1. rhombohedral zinc indium sulfide in R3m, nanosheet, 2-layer: MACE-MPA-0+D3(BJ) (machine-learned potential) cleavage energy 0.49 J/m^2
2. monoclinic SnSc5Te5(100) surface in C2/m, 18.4 Å thick film: vdW-DF-C09 calculated bandgap 0.00 eV
3. orthorhombic TiW2HfO8 in Cmm2, neutral oxygen vacancy (VO) (site 3 of 4), supercell size: 24 atoms, reference: pure elements: r²SCAN defect formation enthalpy ΔHf 5.86 eV
4. Pd2ScY, (110) surface slab, thickness ≈ 7 Å, Cu substituted for the outermost Pd: GGA-PBEsol electron work function 3.25 eV
5. trigonal AgYS2(11-20) surface in P3m1, 8.0 Å thick film: GGA-PBEsol calculated lowest direct bandgap 2.074 eV
6. Mg2VI6 in P-31m: rVV10 lowest ω_opt(Γ) (< 0 if imaginary) 57.13 cm-1
7. monoclinic Ca4SrS5(100) surface in C2/m, 17.5 Å thick film: HSE mean NN distance 2.761 Å, geometric slab thickness excluding atomic radii 16.36 Å, minimum interatomic distance 2.609 Å
8. Ga2Ge2O7 in C2/m, (010) surface, 4.3 Å film: GGA-PBEsol E_surf 1.15 J/m^2
9. Ga2Ni2Sr, (101) surface slab, thickness: approx. 12 Å, indexing: ordered cell: r²SCAN electron work function 4.25 eV
10. Tl2HgSe2 in Pbam: r²SCAN a 6.397 Å, unit-cell edge length b 11.59 Å, crystal density 8.104 g cm⁻³, mean NN distance 2.742 Å, average distance between Hg and its 2 nearest neighbours 2.468 Å
11. orthorhombic Ga2Pd2Ba3(100) surface in Immm, 10.9 Å thick film: GGA-PBEsol electron work function 2.72 eV
12. tetragonal UPS(100) surface in P4/nmm, 14.8 Å thick film: LDA calculated bandgap 0.00 eV; vs observed: bulk UPS (P4/nmm): band gap = 0 eV (metallic, no gap)
13. TiSbP3 in Pm: HSE (remark: doubtful: the cell and its end members may not have kept one structure) mixing enthalpy with respect to Cmmm TiP4 and Cmmm TiSb4 57.25 meV per atom
14. orthorhombic Pt3PdLa4P2As2O4 in Fmm2: GGA-PBEsol E_f -1.96 eV per atom
15. Ni2B in Fm-3m, (111) surface, 8.3 Å film: LDA (remark: doubtful: it includes the strain energy of another functional's geometry) E_surf 2.25 J/m^2
16. tetragonal ScGeSe in P4/nmm, yttrium substituting for scandium (YSc), 12.5% Y-doped: r²SCAN (remark: doubtful) near-Fermi-level density of states (DOS, window half-width ≈ 0.4 eV) 0.334 states/eV per atom